Computed values

Task: estimate the DFT (PBEsol) result for CuAu-type NbIr (-0.5% [100] uniaxial strain).
Answer: min. optical phonon freq. at Γ (imag. as negative) 152.5 1/cm

Task: estimate the DFT (LDA) result for PtTe5 in P2/m.
Answer: DOS within ~0.4 eV of E_F 0.378 states/eV per atom

Q: What does TM give for Ge3Pb11 in R3m, No. 160 (remark: doubtful: it includes the strain energy of another functional's geometry)?
A: The enthalpy of formation is 0.44 eV per atom.

Q: What does DFT (PBEsol) give for MgFeF6 in R-3, No. 148 (remark: doubtful: two programs disagree under PBEsol)?
A: The average volume per atom is 12.7 Å^3/atom.

Q: What does DFT (PBEsol) give for chalcopyrite copper gallium ditelluride?
A: The bulk modulus K is 56 GPa.
Measurements on CuGaTe2 (I-42d) find a bulk modulus of 51.5 GPa (from speeds of sound).

Q: What does DFT (LDA) give for SnSi5 in Cmc21?
A: The min. optical phonon freq. at Γ (imag. as negative) is 23.47 1/cm.

Task: estimate the MS-PBEl result for rock-salt zirconium(IV) carbide in Fm-3m, No. 225 ((110) in-plane biaxial strain of -1.5%).
Answer: average volume per atom 12.8 Å^3/atom
Experiment gives unstrained ZrC (Fm-3m) a volume of 12.98 Å³/atom (298 K, diffraction).

Task: estimate the DFT (PBEsol) result for Li6S2Se in I4/mmm (+1.5% biaxial strain in the (001) plane, other dimensions held).
Answer: strain energy E_s 2.140 meV atom⁻¹ and average in-plane stress (tensile positive) 1.399 GPa

Task: estimate the SevenNet-l3i5 (machine-learned potential) result for AgHg2GaSe4 in I-42m (remark: without LO-TO splitting).
Answer: highest-frequency Γ mode without LO–TO splitting 214 1/cm

Task: estimate the DFT (PBEsol) result for Sn2OFBr in Cmme (+3.6% shear strain between [010] and [001]).
Answer: static dielectric constant ε_0 50.5

Q: What does EAM (force field) give for PtAu5 in C2/m, No. 12 (at 12 GPa)?
A: The average volume per atom is 16.6 Å^3/atom.

Task: estimate the HISS result for CdO (cadmium monoxide) in Fm-3m, No. 225 (remark: without LO-TO splitting).
Answer: highest-frequency Γ mode without LO–TO splitting 259 1/cm
As measured, it has a highest zone-centre phonon of 262 cm⁻¹ (rocksalt, infrared measurements).

Q: What does LAK give for Ca3AgIn2 in P4/mmm, No. 123?
A: The average volume per atom is 28.7 Å^3/atom.

Q: What does DFT (PBEsol) give for ordered Mg0.2Zn0.8Se0.6Te0.4 in Cm, No. 8 ((001) in-plane biaxial strain of +2%)?
A: The average volume per atom is 25.8 Å^3/atom.

Task: estimate the GAM result for ordered Zr0.5Ti0.5SiO4 in C222, No. 21.
Answer: enthalpy of formation -2.42 eV per atom

Q: What does DFT (PBEsol) give for Y4Si2N in I4/mmm, No. 139?
A: The enthalpy of formation is -0.98 eV per atom.

Task: estimate the DFT (PBEsol) result for Cu3AuInSn in P3m1, No. 156.
Answer: min. optical phonon freq. at Γ (imag. as negative) 27.08 1/cm

Q: What does DFT (r2SCAN) give for AgTl2GaF6 in P-3m1 (remark: without LO-TO splitting)?
A: The highest-frequency Γ mode without LO–TO splitting is 506 1/cm.

Task: estimate the HSEsol+SOC result for Sn2GePb5 in Cmm2, No. 35.
Answer: average volume per atom 36.2 Å^3/atom

Task: estimate the HISS result for Ru2Ga2Ge in P-3m1, No. 164.
Answer: average volume per atom 15.1 Å^3/atom

Task: estimate the TPSS result for antiperovskite La3AlC.
Answer: average volume per atom 28.0 Å^3/atom

Q: What does hybrid DFT (HSE06) give for OsSi2 in P4/mmm?
A: The enthalpy of formation is -0.29 eV per atom.
In experiments on OsSi2 (Cmce), the formation enthalpy is -114.7 kJ/mol, or -0.3963 eV/atom.

Task: estimate the DFT (PBEsol) result for MoRh2Cu in Pmmm, No. 47.
Answer: min. optical phonon freq. at Γ (imag. as negative) 134.9 1/cm, λ_ep 0.414 and electron mean free path at 300 K 7.152 nm

Task: estimate the DFT (r2SCAN) result for YMoN3 in Ama2 (+1.5% biaxial strain in the (010) plane).
Answer: min. optical phonon freq. at Γ (imag. as negative) 64.62 1/cm, ε_∞ (isotropic average) 7.548 and long-wavelength refractive index n_∞ averaged over polarisation directions 2.747